Simulation summary

r2SCAN gives Ba4AlFeNb2O12 [Amm2] (+4.5% uniaxial strain along [010], other dimensions held) a maximum site-projected spin moment of 4.073 μ_B.
PBE+D3 predicts that NaAgCuF4 [Pc] has a maximum site-projected spin moment of 0.693 μ_B.
PBEsol gives ScRuFe<sub>2</sub>O<sub>6</sub> [R3] ([0001]–[11-20] shear strain: +0.75%) a maximum site-projected spin moment of 3.509 μ_B, an E<sub>strain</sub> of 0.070 meV/atom and a shearing stress of 0.327 GPa.
PBEsol predicts that CuZn<sub>2</sub>O<sub>3</sub> [Cm] has a maximum site-projected spin moment of 0.255 μ_B.
PBE predicts that TiNbO<sub>4</sub> [Pca2<sub>1</sub>] (biaxially strained by -2.4% in the (100) plane) has a maximum site-projected spin moment of 0.386 μ_B, an E<sub>strain</sub> of 9.789 meV/atom and a mean in-plane stress σ<sub>∥</sub> (positive = tensile) of -5.378 GPa.
PBE predicts that MgFeF4 [Cmmm] has a maximum site-projected spin moment of 3.682 μ_B.
In experiments on SrFe2OS2 (Pmmn), the ordered moment is 3.3 μB (for Fe, 10 K, neutron powder diffraction). LDA gives SrFe<sub>2</sub>OS<sub>2</sub> [Pmmn] a maximum site-projected spin moment of 2.771 μ_B.
PBE predicts that CaCo<sub>9</sub>Cd<sub>2</sub> [P4/mbm] has a maximum site-projected spin moment of 1.670 μ_B.
revPBE gives ScBi<sub>2</sub>FeO<sub>6</sub> [R3] ([11-20]–[0001] shear strain: +2.25%) (remark: not the ground state) a maximum site-projected spin moment of 3.960 μ_B.
r2SCAN gives V7BiO12 [Cm] a maximum site-projected spin moment of 2.080 μ_B.
r2SCAN gives KLiMnO<sub>3</sub> [Cmcm] a maximum site-projected spin moment of 2.690 μ_B.
HSEsol predicts that NbZrHfVO8 [I-4] (at 4.5 GPa) has a maximum site-projected spin moment of 1.848 μ_B.